| formula | space group | measured | method | result |
|---|---|---|---|---|
| thiospinel CuRh2S4 | - | - | optB88-vdW | energy of formation -0.52 eV/atom |
| rock-salt CrN | Fm-3m | - | r2SCANh | theoretical band gap 1.24 eV |
| tetragonal YCrO4 | I41/amd, no. 141 | - | MS2 | spin moment of Cr 0.76 μB |
| Cs2AgSbCl6 double perovskite | - | a = 10.713 Å (powder X-ray diffraction) | r2SCANh | lattice constant a 10.703 Å |